DFT results

Calculations on AlInMgTe4 (I-4) with DFT (r2SCAN) (remark: without LO-TO splitting) yield a highest Γ-point phonon frequency of 313 1/cm.
In experiments on unstrained Sb2Se3 (Pnma), the band gap is 1.2 eV (300 K). Calculations on orthorhombic antimony(III) selenide (Pnma) (-3% biaxial strain in the (010) plane, other dimensions held) with evGW0@r²SCAN yield a calculated energy gap of 1.27 eV.
Calculations on Zn4Au2Pt3Rh3 (I4/mmm) (-1.6% uniaxial strain along [001]) with SevenNet-0 (machine-learned potential) (remark: without LO-TO splitting) yield a highest Γ-point phonon frequency of 203 1/cm.
Calculations on CuAu2Mo (P4mm) with hybrid DFT (HSE06) yield a calculated energy gap of 0.00 eV.
Calculations on PtCo2Ni (P4/mmm) with hybrid DFT (HSE06) yield an atomic volume of 12.9 Å3/atom.
With DFT (PBEsol), we obtain for Hg2Cd2MgS5 (Imm2) an atomic volume of 24.5 Å3/atom.
Calculations on Sr2Cu2In (Immm) with DFT (PBEsol) (remark: without LO-TO splitting) yield a highest Γ-point phonon frequency of 140 1/cm.
Calculations on SrO2 (Cmcm) with DD-RSH-CAM yield a calculated minimum vertical band gap of 7.602 eV.
With AM05, we obtain for Hf2Mg2GeO8 (C2) a calculated minimum vertical band gap of 3.670 eV.
In experiments on AlN (P63mc), the volume is 10.43 Å³/atom (diffraction). With PET-OMat-S (machine-learned potential), we obtain for aluminium nitride (AlN) (P63/mmc) an atomic volume of 8.6 Å3/atom.
Calculations on NiCoZr2 (P21/m) with DFT (r2SCAN) yield an atomic volume of 16.3 Å3/atom.
Calculations on Al3BAs3Sb (P3m1) with DFT (PBEsol) yield an enthalpy of formation of -0.02 eV per atom.
With EAM (force field), we obtain for Ni2AgAu3 (P4/mmm) a lowest zone-centre optic mode frequency (negative when imaginary) of 50.33 1/cm.
With DFT (LDA), we obtain for NbSrNO2 (P4mm) (remark: doubtful: it includes the strain energy of another functional's geometry) an enthalpy of formation of -2.64 eV per atom.
Calculations on Al4GaInN2As4 (Cm) with PET-OMat-S (machine-learned potential) yield a longitudinal wave speed c_L in a polycrystal of 5.368 km/s, an isotropic aggregate V_S of 2.905 km/s and an elastic-constant Debye temperature T_D of 355.7 K.
Calculations on AlB2As3 (I-4m2) (at 2.5 GPa) with DFT (r2SCAN) (remark: without LO-TO splitting) yield a highest Γ-point phonon frequency of 672 1/cm.
Calculations on GeAs2Te4 (R-3m) (+2.4% biaxial strain in the (0001) plane, other dimensions held) with hybrid DFT (HSE06) yield a calculated minimum vertical band gap of 0.514 eV.
Calculations on niobium subcarbide (Nb2C) (P-3m1) with DFT (r2SCAN) yield a lowest zone-centre optic mode frequency (negative when imaginary) of 157.3 1/cm.
Calculations on Ni2La2AsP (P-6m2) with hybrid DFT (HSE06) yield an atomic volume of 19.7 Å3/atom.
Calculations on CoZn3N (P4/mmm) (+2% uniaxial strain along [001]) with DFT (LDA) yield a total magnetic moment per atom of 0.11 Bohr magnetons per atom.
With hybrid DFT (HSE06), we obtain for Pt2Mg (P-62m) a calculated energy gap of 0.00 eV.
With PBEsol+D3(BJ), we obtain for In4BaGe2Si (P4/mmm) (remark: doubtful: it includes the strain energy of another functional's geometry) an enthalpy of formation of -0.12 eV per atom.
Calculations on W3SiGe5 (C2) (+5.4% shear strain between [001] and [010]) with r²SCAN+D3(BJ) yield a strain energy of 15.26 meV/atom and a shear component of the stress tensor of 6.224 GPa.
With B1WC, we obtain for SrSeO4 (I41/a) a calculated minimum vertical band gap of 5.589 eV.